DFT results

tolbachite (CuCl2) (C2/m) by rev-vdW-DF2 → density of states within about 0.2 eV of the Fermi level 0.429 states/eV per atom, mean Fermi velocity 1.681 10⁵ m/s, spin polarisation near the Fermi level -6.85 %, largest spin moment on one atom 0.450 μB; vs experiment: ordered moment = 0.5 μB (monoclinic layered, for Cu, 2 K, neutron powder diffraction)
(10-11)-oriented Zn4AgAu2 surface (R-3m, no. 166), 7.4 Å slab by DFT-r2SCAN → density of states within about 0.2 eV of the Fermi level 0.308 states/eV per atom
(100)-oriented FeUAs2 surface (P4/nmm, no. 129), 3.9 Å slab by PBEsol+SOC → density of states within about 0.2 eV of the Fermi level 1.487 states/eV per atom, largest spin moment on one atom 0.787 μB, largest orbital moment on one atom, in size 1.012 μB
LiNi2Si (Fm-3m), (110) surface, 7.7 Å film by optB88-vdW → density of states within about 0.2 eV of the Fermi level 0.437 states/eV per atom
Ag2Cu5 (I4/mmm), (100) surface, 5.5 Å film by DFT-HSE06 → density of states within about 0.2 eV of the Fermi level 0.294 states/eV per atom
(001)-oriented Mo5V2 surface (C2/m, no. 12), 13.6 Å slab by DFT-PBEsol → density of states within about 0.2 eV of the Fermi level 0.696 states/eV per atom
(100)-oriented In2Ti surface (Cmmm, no. 65), 8.5 Å slab by r²SCAN+SOC → density of states within about 0.2 eV of the Fermi level 0.772 states/eV per atom
SrCa2Zn2 (I4/mmm), (100) surface, 4.9 Å film by DFT-r2SCAN → density of states within about 0.2 eV of the Fermi level 0.688 states/eV per atom
WCr (Imma) by DFT-r2SCAN → density of states within about 0.2 eV of the Fermi level 0.533 states/eV per atom, mean Fermi velocity 5.667 10⁵ m/s
ordered MoSe0.5Te1.5 (Pm, no. 6), sheet, 2L by SG4 → density of states within about 0.2 eV of the Fermi level 0.284 states/eV per atom
(100)-oriented HfSbTe surface (Immm, no. 71), 7.7 Å slab by r²SCAN+rVV10 → density of states within about 0.2 eV of the Fermi level 0.441 states/eV per atom
PtLuP (P-6m2, no. 187) by TM → density of states within about 0.2 eV of the Fermi level 0.355 states/eV per atom, mean Fermi velocity 6.086 10⁵ m/s
SnAuCu (I4/mmm, no. 139) by HSE03 → density of states within about 0.2 eV of the Fermi level 0.261 states/eV per atom
Rh5Ta4 (I4/mmm, no. 139) by DFT-HSE06 → density of states within about 0.2 eV of the Fermi level 0.641 states/eV per atom
(10-10)-oriented ZnCuY surface (P-62m, no. 189), 12.2 Å slab by vdW-DF2 (remark: doubtful) → density of states within about 0.2 eV of the Fermi level 0.931 states/eV per atom
(10-11)-oriented CoFe2Mn2 surface (R-3m, no. 166), 4.2 Å slab by DFT-PBEsol (remark: doubtful) → density of states within about 0.2 eV of the Fermi level 1.384 states/eV per atom, spin polarisation near the Fermi level -20.31 %, largest spin moment on one atom 2.371 μB